cubic RbBaYWO6 [F-43m] (temperature: 300) was studied in Boltzmann equation in PET-MAD, on a structure that the potential relaxed and DFT didn't, where its mean LTC at 300 K (phonon Boltzmann equation, machine-learned force field) equals 3.51 W m⁻¹ K⁻¹, its largest eigenvalue of the κl tensor at 300 K (MLIP + BTE) equals 3.51 W m⁻¹ K⁻¹, its Boltzmann-transport lattice thermal conductivity κl along the poorest-conducting direction at 300 K from a machine-learned force field equals 3.51 W m⁻¹ K⁻¹, its κL anisotropy (max/min) at 300 K from the phonon BTE with an ML potential equals 1.00, its mean phonon thermal conductivity κph at 300 K for isotopically pure material (Boltzmann transport, machine-learned force field) equals 3.52 W m⁻¹ K⁻¹ and its mean relative phonon linewidth at 300 K (BTE, machine-learning potential) equals 2.46 %.
Within r2SCAN, monoclinic CrWO4 [C2/m] is found to have a crystal density of 7.95 g/cm³, an energy relative to competing phases of -23 meV atom⁻¹ and a cohesive energy of 6.15 eV per atom.
Within r2SCAN, a tetragonal Pd4ZnAl3(001) slab [P4/mmm] is found to have a work function φ of 4.03 eV.
a rhombohedral bismuth orthoborate(10-14) slab [R-3c] was studied in r²SCAN+rVV10, where its valence band maximum below the vacuum level equals 5.85 eV.
an orthorhombic Ga2Ti2TaNbO12(110) slab [Cmm2] was studied in r²SCAN+rVV10, where its surface energy σ equals 1.33 J m-2.
Mg2AlNbO6 [R3] was studied in r2SCAN, where its shear modulus G equals 94 GPa and its elastic modulus (E) equals 240 GPa.
Li6C3Cl2 [C2/m] was studied in PBEsol, where its bulk modulus B0 equals 30 GPa.
Within r2SCAN, orthorhombic MgZnSiO4 [Imma] is found to have a net magnetization of 0.00 μB/atom.
Within r2SCAN, a four-layer hexagonal barium ruthenium trioxide(10-10) slab is found to have a work function φ of 2.71 eV.
Within r2SCAN, the (113) surface of BaBi3O4SeCl [P4/nmm] is found to have a surface energy σ of 0.44 J m-2.
La4In2O9 [P21/c] was studied in r2SCAN, where its bulk modulus B0 equals 103 GPa.
Within the Bethe-Salpeter equation for an X-ray absorption spectrum (on r²SCAN's bands), NbNOF6 [P42cm] is found to have a σ_abs at the first O K-edge XAS peak (BSE) of 9.73 Mb.
In experiments on CaO2 (I4/mmm), the refractive index is 1.895 (tetragonal, at 589 nm). tetragonal calcium dioxide [I4/mmm] was studied in r²SCANh, of the electrons alone, at long wavelengths, where its optical anisotropy Δn equals 0.060 and its refractive index (RI) equals 1.751.
Within Boltzmann equation in r²SCAN, half-Heusler YNiBi (temperature: 300) is found to have a lattice thermal conductivity (κxx + κyy + κzz)/3 at 300 K in r2SCAN of 7.39 W m⁻¹ K⁻¹, a lowest principal lattice thermal conductivity at 300 K from the phonon Boltzmann equation with r2SCAN force constants of 7.39 W m⁻¹ K⁻¹, a ratio of maximum to minimum directional lattice thermal conductivity at 300 K from the Boltzmann transport equation with the r2SCAN functional of 1.00, a mean relative phonon linewidth at 300 K (BTE, r2SCAN) of 0.77 % and a coherence fraction κC/(κP + κC) at 300 K from r2SCAN BTE calculations of 0.91 %.
tetragonal Na2ZnTiS4 [I-4] was studied in r2SCAN, where its crystal density equals 2.50 g/cm³, its energy relative to competing phases equals 65 meV atom⁻¹ and its cohesive energy equals 3.82 eV per atom.
Within strained cells' stresses (r²SCAN+rVV10), tetragonal TlPb4LaSe6 [I4_1/amd] (temperature: 600, bands: hse06, carriers: holes, doping: 19) is found to have a longitudinal elastic modulus (AMSET input) of 78 GPa.
Within PBEsol, tetragonal Pb5InTe4 [I4/mmm] is found to have a resistivity scaling figure of merit ρ0 × λ of 23.6 10⁻¹⁶ Ω m², a ρ0λ along the optimal transport axis of 16.1 10⁻¹⁶ Ω m², a (ρλ)_max (worst axis) of 30.9 10⁻¹⁶ Ω m² and a charge-current spin polarization Pj (majority spin positive) of 0.00 %.
hexagonal ZnMoN2 [P6_3mc] was studied in r²SCANh, where its atomic volume equals 10.4 Å3/atom.
triclinic Hg3S2O7 [P1] was studied in rev-vdW-DF2, where its net magnetization equals 0.00 μB/atom.
orthorhombic Zn4In2As3I5 [Cmm2] was studied in DD-r²SCANH with spin-orbit coupling, where its excess of the smallest direct bandgap over the fundamental bandgap at the DD-r2SCANH level equals 0.00 eV.
Within Meep, on r²SCAN with the gap of HSE06, tetragonal Mg2SiTe4 [I-4] is found to have an extinction ratio of the wire-grid polariser at a wavelength of 248 nm of 49.4 dB and a wire-grid polarizer transmittance at 248 nm of 39 %.
As measured, NiO (Fm-3m) has a highest zone-centre phonon of 399 cm⁻¹ (at room temperature, by infrared reflectivity, on a single crystal). Within PBEsol, harmonic, cubic nickelous oxide is found to have a lowest zone-centre optic phonon wavenumber calculated with PBEsol (negative when imaginary) of 323 cm^-1, a GGA-PBEsol frequency of the top Gamma-point phonon excluding the LO shift of 373 cm^-1, a lowest phonon frequency at cell-doubling q-points (PBEsol, negative if imaginary) of 163 cm^-1, a most negative imaginary-mode wavenumber calculated with the PBEsol functional (0 if none) of 0 cm^-1, a highest phonon frequency calculated with PBEsol of 439 cm^-1 and a mean vibrational frequency calculated with the PBEsol functional of 281 cm^-1.
orthorhombic trifluorosulfonium tetrafluoroborate [Cmc2_1] was studied in r²SCAN+rVV10, where its bulk modulus B0 equals 12 GPa.
Experiment gives Mn3Ge (P63/mmc) an ordered moment of 2.4 μB (D0_19, for Mn, 77 K, composition Mn3.4Ge). Experiment gives Mn3Ge (D0_22, I4/mmm) a saturation magnetisation of 0.09 T (298 K). hexagonal Mn3Ge [P63/mmc] was studied in r2SCAN, where its largest atom-resolved magnetic moment equals 3.67 Bohr magnetons, its net magnetization equals 0.56 T, its spin polarization ratio at the Fermi energy (absolute value) equals 27 % and its energy advantage of parallel spin alignment over the best alternative arrangement equals -88 meV per magnetic atom.
a hexagonal Ta4GeC3(0001) slab [P6_3/mmc] was studied in r²SCAN+rVV10, where its work function φ equals 5.22 eV.
Within r2SCAN, monoclinic YFe3RhAs12 [P2/c] is found to have an electronic part of the relative permittivity at the r²SCAN level of 25.26.
Within r²SCAN+D4, monoclinic GeNbOI4F [C2] is found to have a net magnetization of 0.00 μB/atom.
Within r2SCAN, rhombohedral Lu6MoO12 [R-3] is found to have a shear modulus G of 72 GPa and an elastic modulus (E) of 189 GPa.
Lu2Rh3Al9 [Cmcm] was studied in r2SCAN, where its shear modulus G equals 83 GPa and its elastic modulus (E) equals 205 GPa.
Within rev-vdW-DF2, rhombohedral Pd2TeSe2 [R-3m] is found to have an atomic volume of 21.0 Å3/atom.
trigonal MgTi2N3 [P-3m1] was studied in r²SCAN, with independent particles, where its 248 nm k value of the film equals 1.60 and its n_film(248 nm) equals 2.90.
Ba6SrYb2Al6O18 [Pnnm] was studied in r2SCAN, where its mean free path above which phonons carry half of the heat at 600 K (Boltzmann transport, r²SCAN) equals 4.4 nm and its four-phonon contribution to the total scattering rate of heat-carrying phonons at 600 K (BTE, r2SCAN) equals 19.0 %.